Computed values

With r2SCAN, we obtain for Dion–Jacobson Ca2CsNb3O10 in P4/mmm a calculated band gap of 2.1 eV. In experiments on Ca2CsNb3O10 (Pna21), the band gap is 3.65 eV (powder, diffuse reflectance).

Calculations on O8Pt3Rb2 in C2/m with r2SCAN+rVV10 (remark: the magnetic order is undecided) yield a net moment of 0.0 μB per atom.

Calculations on RbCr2F6 in C2 with r2SCAN yield a density of 3.67 g/cm³, an energy above competing phases of 18 meV/atom and a cohesive energy of 4.45 eV/atom.

With r2SCAN+U+rVV10, we obtain for YNiMnO4 in P21 an energy of formation of -2.5 eV per atom.

Calculations on F2Mn2Mo2O7 in Imm2 with r2SCAN+U+rVV10 yield a lesser of the donor's d share of the valence edge and the acceptor's d share of the conduction edge of 45 %.

With r2SCAN, we obtain for GdNi3Be2 in P6/mmm a shear modulus of 80.2 GPa and a Young's modulus of 202 GPa.

With r2SCAN+rVV10, we obtain for CsHgSbSe3 in Cmc21 a net moment of 0.0 μB per atom.

With r2SCAN+U, we obtain for BaNi3O6 in C2/m a volume of 13 Å³ per atom.